Simulation summary

formula & space group & system & measured & method & remark & result \\
\hline
AgP$_2$VS$_6$ & - & magnesium dopant on a phosphorus site (Mg$_{P}$) in a sheet, substitution level 1/4 & - & N12-SX & not the ground state & calculated widest band gap in the vicinity of the Fermi level 0.776 eV; calculated energy gap between occupied and unoccupied states 0.776 eV; M$_{tot}$ per cell 3 μB; max. atomic spin moment m$_s$ 1.802 μB \\
trigonal Cd$_2$MgSeTe$_2$ & P3m1 & neutral tellurium vacancy (V$_{Te}$) (site 1 of 4), 36 atoms/cell & - & r²SCAN50 & - & calculated widest band gap in the vicinity of the Fermi level 3.273 eV; calculated energy gap between occupied and unoccupied states 3.273 eV \\
orthorhombic VTiO$_4$ & Pca2$_1$ & iron dopant on a vanadium site (Fe$_{V}$), substitution level 1/8 & - & hybrid DFT (HSE06) & doubtful: the cells may differ in a second way, such as a distortion that only some of them made, so their differences needn't come from the stated change & calculated widest band gap in the vicinity of the Fermi level 2.413 eV; calculated energy gap between occupied and unoccupied states 2.413 eV \\
orthorhombic SrHN & Cmcm & sulfur dopant on a nitrogen site (S$_{N}$), substitution level 1/16 & - & hybrid DFT (HSE06) & - & calculated widest band gap in the vicinity of the Fermi level 1.635 eV; calculated energy gap between occupied and unoccupied states 1.635 eV; M$_{tot}$ per cell 1 μB; max. atomic spin moment m$_s$ 0.317 μB \\
monoclinic Al$_7$P$_4$As$_3$ & C2 & - & - & hybrid DFT (HSE06) & - & calculated widest band gap in the vicinity of the Fermi level 2.171 eV; calculated energy gap between occupied and unoccupied states 2.171 eV \\
monoclinic AlGaMgO$_4$ & C2/m & tin dopant on a gallium site (Sn$_{Ga}$), substitution level 1/6 & - & hybrid DFT (HSE06) & - & calculated widest band gap in the vicinity of the Fermi level 3.561 eV; calculated energy gap between occupied and unoccupied states 0.456 eV; M$_{tot}$ per cell 1 μB; max. atomic spin moment m$_s$ 0.211 μB \\
scheelite-type VYO$_4$ & - & - & VYO4 (I41/amd): band gap 3.8 eV & DD-r²SCANH & - & calculated widest band gap in the vicinity of the Fermi level 5.148 eV; calculated energy gap between occupied and unoccupied states 5.148 eV \\
K2SnTeO6 & R3 & neutral O vacancy (site 2 of 2), 30-atom cell & - & r²SCAN+D3(BJ) & - & calculated widest band gap in the vicinity of the Fermi level 2.467 eV; calculated energy gap between occupied and unoccupied states 2.467 eV \\
monoclinic Ti$_3$Pb$_2$BaO$_9$ & Pm & - & - & LC-ωPBE & - & calculated widest band gap in the vicinity of the Fermi level 8.456 eV; calculated energy gap between occupied and unoccupied states 8.456 eV \\
Zn3AsBr2I & No. 6 & neutral antisite iodine on the bromine sublattice (I_Br) (2-fold site), supercell of 28 atoms & - & DFT (LDA) & - & calculated widest band gap in the vicinity of the Fermi level 1.188 eV; calculated energy gap between occupied and unoccupied states 1.188 eV \\
rhombohedral AuRbCsCl & R3m & - & - & DD-RSH-CAM & - & calculated widest band gap in the vicinity of the Fermi level 4.510 eV; calculated energy gap between occupied and unoccupied states 4.510 eV \\
tetragonal YGe$_2$TaO$_8$ & I-4m2 & sulfur dopant on an oxygen site (S$_{O}$) (site 1 of 2), 3.12% S doping & - & DFT (LDA) & - & calculated widest band gap in the vicinity of the Fermi level 2.779 eV; calculated energy gap between occupied and unoccupied states 2.779 eV \\
orthorhombic MgB$_7$ & Imma & barium dopant on a magnesium site (Ba$_{Mg}$) (12-fold site), substitution level 1/4 & undoped MgB7 (Imma): band gap 1.9 eV (single crystal, UV-vis spectroscopy) & HISS+SOC & doubtful: the k-points may have missed a band edge, or a crossing of bands & calculated widest band gap in the vicinity of the Fermi level 0.228 eV; calculated energy gap between occupied and unoccupied states 0.228 eV \\
HfTi2O6 & Cm & neutral Ti vacancy (site 1 of 2), 36-atom cell & - & DFT (r2SCAN) & - & calculated widest band gap in the vicinity of the Fermi level 1.766 eV; calculated energy gap between occupied and unoccupied states 0.534 eV \\
monoclinic InSc$_5$N$_6$ & P2/m & aluminum dopant on a scandium site (Al$_{Sc}$) (site 3 of 3), substitution level 1/10 & - & DFT (LDA) & - & calculated widest band gap in the vicinity of the Fermi level 0.640 eV; calculated energy gap between occupied and unoccupied states 0.640 eV \\
cubic SnBi$_{12}$O$_{20}$ & I23 & - & band gap 2.86 eV (powder, 295 K, diffuse reflectance) & hybrid DFT (HSE06) & - & calculated widest band gap in the vicinity of the Fermi level 3.638 eV; calculated energy gap between occupied and unoccupied states 3.638 eV \\
β-Sr2SiO4 & P21/c & - & - & HSEsol & - & calculated widest band gap in the vicinity of the Fermi level 6.171 eV; calculated energy gap between occupied and unoccupied states 6.171 eV \\
monoclinic Zn$_3$AsCl$_3$ & Pm & tin dopant on an arsenic site (Sn$_{As}$), substitution level 1/4 & - & DFT (r2SCAN) & - & calculated widest band gap in the vicinity of the Fermi level 0.489 eV; calculated energy gap between occupied and unoccupied states 0.000 eV \\
cotunnite-type CaF$_2$ & - & gallium dopant on a calcium site (Ga$_{Ca}$), substitution level 1/8 & undoped CaF2 (Fm-3m): band gap 12.0 eV & GW (G₀W₀@r²SCAN) & doubtful & calculated widest band gap in the vicinity of the Fermi level 4.036 eV \\
orthorhombic NbAgCs$_2$Se$_4$ & Fddd & tin dopant on a niobium site (Sn$_{Nb}$), substitution level 1/4 & - & DFT (LDA) & - & calculated widest band gap in the vicinity of the Fermi level 1.712 eV; calculated energy gap between occupied and unoccupied states 0.000 eV \\
TeSe2 & - & sheet & - & DFT (PBEsol) & - & calculated widest band gap in the vicinity of the Fermi level 0.468 eV; calculated energy gap between occupied and unoccupied states 0.468 eV \\
monoclinic Al$_4$GaP$_2$Sb$_3$ & Cm & arsenic dopant on an antimony site (As$_{Sb}$) (next to 2 Al and 2 Ga), substitution level 1/9 & - & hybrid DFT (HSE06) & - & calculated widest band gap in the vicinity of the Fermi level 1.329 eV; calculated energy gap between occupied and unoccupied states 1.329 eV \\
trigonal Ca$_3$Al$_3$Si$_2$NbO$_{14}$ & P321 & gallium dopant on an aluminum site (Ga$_{Al}$), substitution level 1/6 & - & RS-DDH & - & calculated widest band gap in the vicinity of the Fermi level 6.986 eV; calculated energy gap between occupied and unoccupied states 6.986 eV \\
monoclinic HgCd$_7$Se$_7$Te & Cm & neutral selenium vacancy (V$_{Se}$) (site 5 of 7), 32 atoms/cell & - & hybrid DFT (HSE06) & - & calculated widest band gap in the vicinity of the Fermi level 1.379 eV; calculated energy gap between occupied and unoccupied states 1.379 eV \\